Calculated properties

Crystal	Symmetry	Case	Theory	Remark	Computed band gap Eg [eV]	measured
KRbLaYTe2S2	P2/m	-	DFT-HSE06	-	2.48	-
RuGa3	P4_2/mnm	-	B3LYP	-	1.34	-
CdSiBi2	I-42d	-2% uniaxial strain along [100]	DFT-r2SCAN	-	0.00	-
CaSrZnN2	I4mm	-	DFT-HSE06	-	1.67	-
ZrRu2Sn	Fm-3m	-1% biaxial strain in the (001) plane	DFT-HSE06	doubtful	0.41	-
K2MgH3F	Immm	at 4.5 GPa	DFT-HSE06	-	4.93	-
cubic boron monophosphide	-	-	HLE17	-	2.17	band gap 2.0 eV (298 K)
AlB3N3As	Cm	-	DFT-PBEsol	-	0.00	-
Rh (elemental rhodium)	-	-	HSEsol	-	0.00	band gap 0 eV (a metal, no gap)
InN	F-43m	-4.5% biaxial strain in the (110) plane	DFT-HSE06	-	0.51	unstrained InN (zincblende, F-43m): band gap 0.61 eV (direct)
B4P3Sb	Amm2	-	DFT-HSE06	-	1.06	-
SrTiN2	R-3m	on the lattice of SrHfN2	DFT-PBEsol	-	0.00	unstrained SrTiN2 (P4/nmm): band gap 1.63 eV (polycrystal, optical absorption edge)
SrMgAlNbO6	F-43m	-	GW (G₀W₀@HSE06)	-	4.02	-
SrPbCl4	P4/mmm	-	optB88-vdW	-	3.35	-
Mo3Rh	Fm-3m	-	HISS	-	0.00	-
V2H (divanadium hydride)	I4_1/amd	-	PBEsol+DMFT	-	0.00	VH0.5 (alloy): band gap 0 eV (a metal, no gap)
LaCl2I	R-3m	-	DD-RSH-CAM	-	4.72	-
ScNbRh4	F-43m	-	DFT-r2SCAN	-	0.00	-
Ba2NF	R-3m	-	DFT-HSE06	-	1.91	-
Ti3Ge5As	C2	-	DFT-HSE06	-	0.00	-
HfRhPtGa	I-4m2	-	optB86b-vdW	-	0.00	-
CaHgCl2	R-3m	+1.12% shear strain between [0001] and [11-20]	LC-ωPBE	-	7.64	-
MgAuAl	Cmcm	-	DFT-PBEsol	-	0.00	-
Fe3GaGe2	Cmmm	-	PBEsol+DMFT	-	0.00	-